Q: What does PET-OMAD-S (machine-learned potential) give for GaScO₃ in R3c, No. 161 (uniaxially strained by -1.6% along [112̄0])?
A: The energy relative to the unstrained cell is 1.720 meV/atom and the uniaxial stress, positive in tension is -3.254 GPa.

Q: What does PBE give for ordered Na₀.₅Li₀.₅NbO₃ in R3, No. 146 (strained +1.5% in shear between [0001] and [11̄00])?
A: The computed smallest direct gap is 3.193 eV.

Q: What does PBEsol give for LiCaP in P6̄2m, No. 189?
A: The hole mass (harmonic mean over directions) is 0.314 m_e.

Task: estimate the PBEsol result for TiNbSi4 in F222 (-2.25% biaxial strain in the (001) plane).
Answer: longest distance from Ti to its first shell of neighbours 3.179 Å and strain normal to the (001) plane 0.845 %

Q: What does PBEsol give for Cu₂Pt in Immm, No. 71?
A: The density is 14.02 g/cm³, the mean distance to the nearest neighbour is 2.590 Å, the lattice constant a is 2.692 Å, the lattice constant b is 3.602 Å, the lattice constant c is 7.871 Å and the mean distance from the Cu site to its 12 nearest neighbours is 2.620 Å.

Task: estimate the PET-OMat-S (machine-learned potential) result for CoPt₂Ni in Cmmm, No. 65 (remark: without LO-TO splitting).
Answer: highest zone-center phonon 244 cm-1

Task: estimate the PBE+U result for Rb₂CaNiF₆ in R3̄m, No. 166.
Answer: volume 17 Å³/atom

Q: What does PET-OMAD-S (machine-learned potential) give for Ni₂Ge in P6₃/mmc, No. 194 (uniaxially strained by +3% along [0001])?
A: The energy relative to the unstrained cell is 6.753 meV/atom and the uniaxial stress, positive in tension is 6.053 GPa.

Task: estimate the PBEsol result for Cu9InSn2 in P2.
Answer: computed band gap 0.0 eV

Q: What does PBEsol give for HfSi₃O₈ in Fmm2, No. 42 (remark: doubtful)?
A: The lattice constant c is 13.86 Å and the mean distance from the Hf site to its 4 nearest neighbours is 1.918 Å.

Task: estimate the PET-OMat-S (machine-learned potential) result for MnO in P4₂/mmc, No. 131 (remark: not the ground state).
Answer: volume 14 Å³/atom
As measured, MnO (Fm-3m) has a volume of 11.02 Å³/atom (diffraction).

Q: What does PBE0@PBE give for Pb₄Zr₂Sb₂O₁₃ in Imm2, No. 44 (uniaxially strained by -1.2% along [100])?
A: The computed smallest direct gap is 4.206 eV.

Q: What does r2SCAN give for InRuSn4 in I4/mcm?
A: The density of states within about 0.4 eV of the Fermi level is 0.492 states/eV per atom, the shear modulus (Hill average) is 17.24 GPa, the Young's modulus (Hill average) is 47.98 GPa, the elastic constant C11 is 122.8 GPa, the elastic constant C12 is 41.38 GPa and the elastic constant C13 is 52.53 GPa.

Task: estimate the rigid-ion Morse (force field) result for ordered Ge₀.₂₅Si₀.₇₅O₂ in Immm, No. 71 (strained +6.75% in shear between [010] and [100]).
Answer: energy relative to the unstrained cell 21.84 meV/atom and shear stress 12.16 GPa

Q: What does GW (G0W0 from PBEsol) give for H₂HgSiO₄ in Pm, No. 6?
A: The computed smallest direct gap is 2.536 eV.

Task: estimate the LDA result for GeSi₃C₃Sn in P3m1, No. 156 (remark: doubtful: it includes the strain energy of another functional's geometry).
Answer: formation energy 0.2 eV/atom